Calculated properties

At the MACE-MPA-0 (machine-learned potential) level, HfTi<sub>2</sub>CN<sub>2</sub> (I4mm) shows a softest optical mode frequency at q = 0 (negative if unstable) of 142.2 cm-1. According to GW (G0W0 from PBE), HfZrS<sub>2</sub>Se<sub>2</sub> (P3m1) (+2.4% (0001) biaxial strain) has a calculated minimum direct band gap of 1.875 eV. At the HSE06@PBE level, MgZnO2 (Pm) (+1% biaxial strain in the (010) plane) shows a calculated minimum direct band gap of 3.475 eV. As measured, MgZnO2 (alloy, P63mc) has a band gap of 4.5 eV (film). According to HSE03, Pb<sub>2</sub>ZrTiO<sub>6</sub> (R3m) (-0.5% (0001) biaxial strain) has a calculated energy band gap of 3.8 eV. At the AM05 level, TaNbMo<sub>2</sub>P<sub>4</sub> (Amm2) (+3% (001) biaxial strain) shows a mean density of states in a window of roughly ±0.2 eV centred on E<sub>F</sub> of 0.507 states/eV per atom. According to revPBE, TiTaSiGe (Pmmn) (+1.2% (100) biaxial strain) has a calculated energy band gap of 0.0 eV. At the PET-OMAD-S (machine-learned potential) level, SrSi<sub>2</sub> (P-3m1) (remark: without LO-TO splitting) shows a top zone-centre optical mode of 426 cm-1. According to GGA-PBEsol, Pt2Ge (P63/mmc) (at 15 GPa) has a mean density of states in a window of roughly ±0.2 eV centred on E<sub>F</sub> of 0.629 states/eV per atom. According to PBE+D3(BJ), WMoSe2Te2 (P-6m2) has a CBM effective mass of 0.70 m₀. According to GGA-PBE, Cs6ZnSnSe6 (Cm) (remark: doubtful) has a direction-averaged hole mass m<sub>h</sub> (harmonic mean) of 5.362 m₀. According to GGA-PBEsol, IrCoGe (P6<sub>3</sub>/mmc) has a unit-cell parameter a of 4.036 angstrom, a c-axis lattice parameter of 5.367 angstrom, a volumetric mass density of 14.21 g/cm3, a mean nearest-neighbour distance of 2.448 angstrom, a min. Co–1NN distance of 2.330 angstrom and a largest Co–ligand distance in the first coordination shell of 2.330 angstrom. According to GGA-PBE, Be<sub>2</sub>Cd<sub>2</sub>Se<sub>3</sub>Te (Pmm2) has a bulk modulus B of 54 GPa. According to PET-OMat-S (machine-learned potential), TaNb<sub>2</sub>N<sub>3</sub> (I4/mmm) has a formation energy from the elements of -0.9 eV per atom. At the DFT-LDA level, SnGe6Si (P3m1) shows a formation energy from the elements of 0.0 eV per atom. According to r2SCAN meta-GGA, HfNbN<sub>2</sub> (P-6m2) (at 10 GPa) has a calculated energy band gap of 0.0 eV. At the PET-MAD-S 1.6 (machine-learned potential) level, YLuN<sub>2</sub> (P4/mmm) shows a formation energy from the elements of -2.1 eV per atom.